Computed values

Formula, Space group, Case, Method, Remark, Result, measured
monoclinic NbMo3Co4Si4, Pm, -, DFT (r2SCAN), -, formation energy per atom -0.5 eV/atom, -
cubic Cs2NaAlF6(110) slab, -, thickness t = 9.1 Å, PBEsol+D3, doubtful: it includes the strain energy of another functional's geometry, surface energy per unit area 0.6 J m-2, -
orthorhombic BaBi5, Immm, -, DFT (r2SCAN), -, V/N 35 Å³/atom, -
tetragonal Ti5NbCo4(110) slab, P4/mmm, thickness t = 6.3 Å, DFT (PBEsol), -, D(E) averaged from about 0.2 eV below to about 0.2 eV above EF 0.889 states/eV per atom; spin polarisation in the vicinity of the Fermi level -3.37 %; max. atomic spin moment ms 0.248 μ_B, -
hexagonal Ba2Au2SnAs, P-6m2, "neutral gold-site vacancy (VAu) (next to 3 As), 24-atom cell, chemical potentials of the pure elements", MS0, doubtful: it includes the strain energy of another functional's geometry, formation energy 1.1 eV, -
orthorhombic BaScAuTe3, Cmcm, -, DFT (PBEsol), -, lattice parameter a 4.332 Å; lattice constant b 14.60 Å; unit-cell parameter c 11.04 Å; density 7.254 g cm⁻³; mean nearest-neighbor separation 2.887 Å; minimum atomic pair distance r_min 2.715 Å, -
tetragonal CaRh2Ge2, I4/mmm, -, DFT (PBEsol), -, calculated band gap 0.0 eV, -
trigonal NiCuSb2, P-3m1, -, DFT (r2SCAN), -, V/N 18 Å³/atom, volume = 18.26 Å³/atom (diffraction)
tetragonal MnReIr8, P4/m, -, r2SCAN+SOC, -, "D(E) averaged from about 0.4 eV below to about 0.4 eV above EF 0.801 states/eV per atom; max. atomic spin moment ms 3.609 μ_B; largest orbital moment magnitude on any atom 0.078 μ_B; energy of mixing ΔE_mix (reference states: MnIr4 and ReIr4, both in space group I4/m) -1.304 meV/atom", -
monoclinic Co5Pt7, Cm, "iron dopant on a cobalt site (FeCo) (site 4 of 5), 1 out of 15", DFT (PBEsol), -, ΔE_sub -0.2 eV, -
Nb2RuAl3, -, "(10-10)-oriented slab, thickness: approx. 13 Å, indexing: ordered cell, substitution: Si for outermost Al", HISS+SOC, -, D(E) averaged from about 0.2 eV below to about 0.2 eV above EF 0.429 states/eV per atom, -
orthorhombic Ta2V6Pd, Immm, -, PET-OMat-S (machine-learned potential), -, "isotropic shear modulus μ (Hill approximation) 47.26 GPa; E_VRH 130.3 GPa; max. Γ phonon freq. (computed cell) 268.7 cm-1; energy of mixing ΔE_mix (reference states: Ta8Pd and V8Pd, both in space group I4/mmm) 24.18 meV/atom; Voigt-Reuss-Hill Poisson ratio ν_VRH 0.378; vL (polycrystal) 4.984 km/s", -